Simulation summary

When tetragonal Nb3WMo4 (P4/mmm) is calculated with PBEsol (remark: without LO-TO splitting), the highest zone-center phonon frequency is 259 cm-1.

When orthorhombic InAl3Sb4 (Pmm2) ([100] axis strained uniaxially by +0.8%) is calculated with PBEsol+D3, the energy relative to the unstrained cell is 0.449 meV/atom and the uniaxial stress, positive in tension is 0.590 GPa.

When orthorhombic Bi2WO6 (bismuth tungstate) (Aea2) ([010] axis strained uniaxially by -0.75%) is calculated with r2SCAN, the mean transverse strain is 0.165 %.

We ran r2SCAN+rVV10 on r-BN (R3m) (+1% biaxial strain in the (0001) plane) (remark: without LO-TO splitting) and found that its highest zone-center phonon frequency is 1309 cm-1. Experimentally, unstrained BN (rhombohedral, ABC stacking, R3m) has a highest zone-centre phonon of 1366 cm⁻¹ (powder, Raman spectroscopy).